{"compound": "Hf2Zr2Ta3NbSn4", "space_group": "C2", "method": "optPBE-vdW", "atomic volume [Å³ per atom]": 21.4}
{"compound": "tetragonal Al2CaRh2", "space_group": "P4/nmm", "method": "r²SCAN", "atomic volume [Å³ per atom]": 18.0}
{"compound": "ZrTiCu", "space_group": "P4/nmm", "method": "GGA-PBEsol", "atomic volume [Å³ per atom]": 16.8}
{"compound": "rhombohedral TaW6", "space_group": "R-3", "method": "GGA-PBEsol", "atomic volume [Å³ per atom]": 15.9}
{"compound": "Hf2TiPt2NiAl3", "space_group": "Amm2", "method": "GGA-PBEsol", "atomic volume [Å³ per atom]": 16.0}
{"compound": "TiTa2NbC4", "space_group": "P4mm", "method": "PET-OMAD-S (machine-learned potential)", "atomic volume [Å³ per atom]": 10.7}
{"compound": "rhombohedral BiCuS2", "space_group": "R-3m", "method": "r²SCAN", "atomic volume [Å³ per atom]": 27.2, "lab value": "BiCuS2 (Pnma): volume = 21.85 Å³/atom (diffraction)"}
{"compound": "orthorhombic O7P2Zr", "space_group": "Pnnm", "method": "r2SCAN+rVV10", "atomic volume [Å³ per atom]": 15.6, "lab value": "O7P2Zr (Pbca): volume = 14.01 Å³/atom (diffraction)"}
{"compound": "orthorhombic Ag2SSiTe2", "space_group": "Cmc2_1", "method": "MS-B86bl", "atomic volume [Å³ per atom]": 27.0}
{"compound": "monoclinic BaP2Zr", "space_group": "C2/m", "method": "HSE", "atomic volume [Å³ per atom]": 24.7}
{"compound": "monoclinic Br4Cl2K2Nb", "space_group": "C2/m", "method": "GGA-PBEsol", "atomic volume [Å³ per atom]": 28.9}
{"compound": "tetragonal Ge3Ru4V", "space_group": "I4/mmm", "method": "GGA-PBEsol", "atomic volume [Å³ per atom]": 13.4}
{"compound": "Ga2Al6As6BiSb", "space_group": "Cm", "method": "r²SCAN", "atomic volume [Å³ per atom]": 24.7}
{"compound": "orthorhombic Al2InNi5", "space_group": "Cmmm", "method": "MACE-MPA-0 (machine-learned potential)", "atomic volume [Å³ per atom]": 12.6}
{"compound": "triclinic ordered RbPt2Se1.5S1.5", "space_group": "P1", "method": "PET-OMat-S+D3(BJ) (machine-learned potential)", "atomic volume [Å³ per atom]": 24.8}
{"compound": "HfTaFe2Ga10", "space_group": "I4/mmm", "method": "PET-OMat-S (machine-learned potential)", "atomic volume [Å³ per atom]": 16.0}
{"compound": "monoclinic FePd3Pt", "space_group": "Cm", "method": "r²SCAN", "atomic volume [Å³ per atom]": 14.6}
{"compound": "orthorhombic Ag2GeS2Se", "space_group": "Cmc2_1", "method": "r2SCAN+D3(BJ)", "atomic volume [Å³ per atom]": 23.1}
{"compound": "orthorhombic ordered Hf2.5Zr1.5InBi", "space_group": "Imm2", "method": "r²SCAN", "atomic volume [Å³ per atom]": 22.5}
{"compound": "monoclinic ordered NbPdSi0.25Ge0.75", "space_group": "Pm", "method": "r²SCAN", "atomic volume [Å³ per atom]": 15.7}
{"compound": "monoclinic Li6O8SbV", "space_group": "P2", "method": "HSE", "atomic volume [Å³ per atom]": 9.0}
{"compound": "tetragonal IrV", "method": "PET-OMat-S (machine-learned potential)", "atomic volume [Å³ per atom]": 13.9, "lab value": "volume = 13.79 Å³/atom (diffraction)"}
{"compound": "monoclinic BiSbSe5Sn2", "space_group": "Cm", "method": "r²SCAN", "atomic volume [Å³ per atom]": 29.3}
{"compound": "scheelite-type CaMoO4", "space_group": "I41/a", "method": "HSE", "atomic volume [Å³ per atom]": 13.1, "lab value": "volume = 12.98 Å³/atom (diffraction)"}